First-principles data

With r2SCAN+rVV10, we obtain for Mn2TaSe6 (R-3) a shear modulus of 21 GPa and a Young's modulus of 53 GPa.

With r2SCAN+rVV10, we obtain for TiAsH (P-6m2, hexagonal) a shear modulus of 112 GPa and a Young's modulus of 266 GPa.

Calculations on Nd2Ir (Pnma, orthorhombic) with r2SCAN yield a shear modulus of 21 GPa and a Young's modulus of 58 GPa.

With r2SCAN, we obtain for Y2Si4CN6 (P2_1/c, monoclinic) a shear modulus of 109 GPa and a Young's modulus of 273 GPa.

With r2SCAN, we obtain for spinel cadmium aluminate a shear modulus of 72 GPa and a Young's modulus of 192 GPa.

Calculations on YRuIn2 (Cmcm, orthorhombic) with r2SCAN yield a shear modulus of 30 GPa and a Young's modulus of 81 GPa.

With r2SCAN+rVV10, we obtain for Ruddlesden-Popper Ba3Zr2S7 (I4/mmm, tetragonal) a shear modulus of 35 GPa and a Young's modulus of 88 GPa. In experiments on Ba3Zr2S7 (P42/mnm), the Young's modulus is 69 GPa (nanoindentation of a single crystal).

With r2SCAN, we obtain for B2 YZn (Pm-3m) a shear modulus of 38 GPa and a Young's modulus of 96 GPa.

Calculations on ZnTi5N6 (C2/m, monoclinic) with r2SCAN yield a shear modulus of 179 GPa and a Young's modulus of 442 GPa.

With r2SCAN, we obtain for K2Ta5O9 (P4/mmm, tetragonal) a shear modulus of 126 GPa and a Young's modulus of 315 GPa.

With r2SCAN, we obtain for Y8Ni8RuBi7 (F-43m, cubic) a shear modulus of 37 GPa and a Young's modulus of 97 GPa.

Calculations on LuNi2Ge2 (I4/mmm, tetragonal) with r2SCAN+rVV10 yield a shear modulus of 53 GPa and a Young's modulus of 140 GPa.